DFT results

Within PET-OMat-S (machine-learned potential), monoclinic CuZn2CoMg2 (C2/m) is found to have a cell volume per atom of 14.9 Å3/atom.

PbSe2 (I4/mcm) (-1.5% uniaxial strain along [100]) was studied in DFT (PBEsol), where its cell volume per atom equals 26.1 Å3/atom.

Within DFT (PBEsol), hexagonal Ti2CSb (P63/mmc) is found to have a cell volume per atom of 14.5 Å3/atom.

Within MACE-MPA-0 (machine-learned potential), rhombohedral In2Sc2N (R-3m) is found to have a cell volume per atom of 19.1 Å3/atom.

In experiments on HfO2 (P21/c) at ambient pressure, the volume is 11.53 Å³/atom (diffraction). HfO2 (P42/nmc) (at 5 GPa) was studied in PET-OMat-S+D3(BJ) (machine-learned potential), where its cell volume per atom equals 10.7 Å3/atom.

MgZrN2 (R-3m) (+2% biaxial strain in the (0001) plane) was studied in MACE-MPA-0+D3(BJ) (machine-learned potential), where its cell volume per atom equals 11.7 Å3/atom.

Within PET-OMat-S (machine-learned potential), SrAs2O6 (P-31m) is found to have a cell volume per atom of 13.0 Å3/atom.

trigonal GeSi2 (P-3m1) (-1.5% isotropic strain within the (0001) plane) was studied in Tersoff (force field), where its cell volume per atom equals 20.4 Å3/atom.

Within optB88-vdW, BaAgIn6 (P4/mmm) is found to have a cell volume per atom of 28.5 Å3/atom.

Within PET-MAD-S 1.6 (machine-learned potential), kesterite ZnAg2SiS4 is found to have a cell volume per atom of 20.8 Å3/atom.

Mg3ScS4 (Cmmm) was studied in HSE06 hybrid DFT, where its cell volume per atom equals 17.6 Å3/atom.

Within HSE06 hybrid DFT, orthorhombic GaAgSSe (I212121) is found to have a cell volume per atom of 23.3 Å3/atom.

Within DFT (PBEsol), monoclinic CdHgTe2 (Cm) is found to have a cell volume per atom of 34.3 Å3/atom.

hexagonal AgTi6Sb2 (P-62m) was studied in PET-OMAD-S (machine-learned potential), where its cell volume per atom equals 17.9 Å3/atom.

Within PET-OMat-S (machine-learned potential), rhombohedral In7P2As2Sb3 (R3m) (uniaxially strained by +1.2% along [0001]) is found to have a cell volume per atom of 31.8 Å3/atom.

Within rVV10, monoclinic N (C2/c) (at a pressure of 4 GPa) is found to have a cell volume per atom of 14.3 Å3/atom.